Cs2CO3 in P21/c | r2SCAN meta-GGA | average volume per atom 21 A^3/atom; vs experiment: volume = 21.21 Å³/atom (diffraction)
HgBe3CrCl8 in No. 5 | r2SCAN+U | average volume per atom 23 A^3/atom
Li5Ti4Ni5Al6 in No. 160 | DFT (PBE) | net spin moment 0.0 Bohr magnetons per atom
Rb2Ag2SiTe4 in No. 72 | r2SCAN+rVV10 | calculated band gap 1.3 eV
orthorhombic perovskite potassium calcium fluoride | DFT (PBE) | calculated smallest valence-to-conduction band separation at the same k-point 6.69 eV; vs experiment: band gap = 10.86 eV
TbTaON2 in No. 62 | DFT (PBE) | average volume per atom 13 A^3/atom
YTiCoSn in No. 216 | r2SCAN meta-GGA | average volume per atom 19 A^3/atom
Ni2Co3O8 in No. 166 | r2SCAN+U | highest magnetic moment on any atom 1.67 μ_B | magnetization 0.09 T | energy of the lowest non-ferromagnetic order relative to the ferromagnetic state -57.5 meV per magnetic atom